Computed values

MS1 gives monoclinic TaHf3Se4Te4 (space group Cm, no. 8) (remark: doubtful: it includes the strain energy of another functional's geometry) an E_f of -0.92 eV atom⁻¹.
PBEsol+D3 gives rhombohedral ordered K0.5Na0.5SrBr3 (space group R3, no. 146) an E_f of -2.31 eV atom⁻¹.
DFT-LDA predicts that monoclinic Pt2W2NbSi6 (space group Cm, no. 8) (remark: doubtful: it includes the strain energy of another functional's geometry) has an E_f of -0.33 eV atom⁻¹.
r²SCAN gives triclinic IrTe2 (space group P-1) an E_f of -0.31 eV atom⁻¹.
SevenNet-l3i5 (machine-learned potential) predicts that Cd3AlGa2Bi3Te3 (space group Cm) has an E_f of -0.21 eV atom⁻¹.
rVV10 gives triclinic ordered InSbSe1.5Te1.5 (space group P1, no. 1) an E_f of -0.27 eV atom⁻¹.
r²SCAN predicts that tetragonal Al4Ni3Ru (space group P4/mmm, no. 123) has an E_f of -0.70 eV atom⁻¹.
r²SCAN predicts that trigonal Sn2BaTe3 (space group P-3m1, no. 164) (remark: doubtful: it includes the strain energy of another functional's geometry) has an E_f of -0.81 eV atom⁻¹.
SevenNet-0 (machine-learned potential) gives tetragonal ScRbO2 (space group I-42d, no. 122) an E_f of -2.74 eV atom⁻¹.
DFT-LDA predicts that monoclinic TlRuOCl4 (space group C2/m, no. 12) (remark: doubtful: it includes the strain energy of another functional's geometry) has an E_f of -0.99 eV atom⁻¹.
GGA-PBEsol gives orthorhombic Ga2BaSi2 (space group Cmcm, no. 63) an E_f of -0.37 eV atom⁻¹.
BEEF-vdW predicts that rhombohedral AuBaO2 (space group R-3m, no. 166) (remark: doubtful: it includes the strain energy of another functional's geometry) has an E_f of -1.50 eV atom⁻¹.
WC gives MnCo2Sn (space group P4/mmm) (remark: doubtful: it includes the strain energy of another functional's geometry) an E_f of 0.01 eV atom⁻¹. Experiment gives MnCo2Sn (Fm-3m) a formation enthalpy of -62.5 kJ/mol (give or take 0.029, at 298 K, by direct synthesis calorimetry).
r²SCAN+D3(BJ) gives monoclinic WNb2S6 (space group C2/m, no. 12) an E_f of -1.09 eV atom⁻¹.
r²SCAN gives monoclinic Ag2AuBa4 (space group C2/m, no. 12) an E_f of -0.38 eV atom⁻¹.
WC gives monoclinic Fe13Si2 (space group C2/m, no. 12) (remark: doubtful: it includes the strain energy of another functional's geometry) an E_f of -0.18 eV atom⁻¹.